Calculated properties

Q: What does hybrid DFT (HSE06) give for Ta2O5 (C2/m) (under 6 GPa pressure)?
A: The calculated smallest direct gap is 3.629 eV.
In the lab, Ta2O5 (Amm2) at ambient pressure shows a band gap of 4.0 eV (powder, diffuse reflectance).

Q: What does DFT (PBEsol) give for Au2S (Pn-3m) (at 2 GPa)?
A: The calculated smallest direct gap is 1.834 eV.